ice VIII (H2O) (I41/amd): theory against experiment

Volume
- calculated, revPBE+D3: 5.674 Å³/atom
- calculated, LDA: 5.261 Å³/atom
- calculated, SevenNet-0+D3(BJ) (machine-learned potential): 6.204 Å³/atom
- calculated, PBE+D3(BJ): 6.228 Å³/atom
- calculated, MACE-MPA-0+D3(BJ) (machine-learned potential): 6.677 Å³/atom
- calculated, r2SCAN: 6.32 Å³/atom
- calculated, r²SCAN0: 6.32 Å³/atom
- calculated, CHGNet 0.3.0+D3(BJ) (machine-learned potential): 6.273 Å³/atom
- calculated, rev-vdW-DF2: 6.33 Å³/atom
- measured: 6.20 Å³/atom (diffraction)

Lattice constant a
- calculated, PBE+D3(BJ): 4.7 Å
- measured: 4.678 Å (diffraction)

Lattice constant c
- calculated, PBE+D3(BJ): 6.766 Å
- measured: 6.99 Å (ice VIII, 110 K)
- measured: 6.803 Å (diffraction)

Density
- calculated, rev-vdW-DF2: 1.58 g/cm³
- calculated, PBE+D3(BJ): 1.601 g/cm³
- calculated, r²SCAN0: 1.58 g/cm³
- calculated, r2SCAN: 1.58 g/cm³
- measured: 1.5 g/cm³ (ice VIII, 98 K, high-pressure phase held at 1 atm, cell described as cubic)
- measured: 1.49 g/cm³ (ice VIII, 110 K, data reduced to 1 atm)

Highest zone-center phonon (calculated without LO-TO splitting)
- calculated, PBE+D3(BJ): 3447 cm⁻¹
- measured: 3477 cm⁻¹ (powder, 100 K, Raman scattering)